ScCr6Ge6 [P6/mmm]
functional: r2SCAN+rVV10
volume: 13.7 Å³ per atom

orthorhombic Pt2GeSi [Pmc2_1, orthorhombic], neutral vacant platinum site (Va_Pt) (site 3 of 4), 32-atom cell, from the pure elements
functional: HSE06 hybrid DFT
remark: doubtful: it includes the strain energy of another functional's geometry
formation energy: 2.09 eV

tetragonal HfTi2VN4 [P4mm, tetragonal]
functional: r2SCAN+D3(BJ)-ATM
density of states within about 0.4 eV of the Fermi level: 0.526 states/eV per atom

orthorhombic MgRuAs [Pnma, orthorhombic], neutral vacant arsenic site (Va_As), 24-atom cell, from the pure elements
functional: MACE-MPA-0 (machine-learned potential)
formation energy: 2.38 eV

tetragonal SrAgBi [P4/nmm, tetragonal], (001) facet, 22.5 Å film
functional: PET-OMAD-S (machine-learned potential)
surface energy: 0.24 J/m²

Nb4VIr5 [P4/mmm], (101) surface, 11.2 Å film
functional: r2SCAN meta-GGA
mean distance to the nearest neighbour: 2.641 Å
distance between the film's outermost nuclei: 10.55 Å
shortest distance between two atoms: 2.511 Å

monoclinic InAlTe2S [Cm, monoclinic]
functional: GW (G0W0 from PBE)
computed band gap: 1.06 eV

L10 VPt, (101) facet, 6.6 Å film
functional: r2SCAN+D3(BJ)-ATM
work function: 5.04 eV

triclinic Ca3Au8Sn3 [P-1, triclinic], neutral gold-on-tin antisite defect (Au_Sn) (8-fold site), 28-atom cell
functional: DFT (PBEsol)
density of states within about 0.4 eV of the Fermi level: 0.382 states/eV per atom

cubic BaNiSn [P2_13, cubic]
functional: DFT (PBEsol)
lowest optical phonon at the zone centre (negative if imaginary): 46.43 cm⁻¹

orthorhombic Al3PAs2 [Cmc2_1, orthorhombic], (110) facet, 11.9 Å film
functional: HSE06 hybrid DFT
computed smallest direct gap: 2.438 eV

tetragonal CaRhGa3 [I4mm, tetragonal]
functional: TM
density of states within about 0.4 eV of the Fermi level: 0.480 states/eV per atom

orthorhombic Rh6NiPt [Cmmm, orthorhombic]
functional: HSE06 hybrid DFT
remark: doubtful
magnetic moment: 0.45 μB per atom

rhombohedral Fe3Ir [R-3m, rhombohedral]
functional: DFT (PBEsol)
magnetic moment: 2.14 μB per atom

clinopyroxene manganese metagermanate
functional: DFT-LDA
remark: not the ground state
largest spin moment on one atom: 4.525 μB
experiment: ordered moment = 4.29 μB (for Mn, 4 K, neutron powder diffraction)

orthorhombic Ta2Ru2GaAl [Amm2, orthorhombic]
functional: r2SCAN meta-GGA
volume: 15.1 Å³ per atom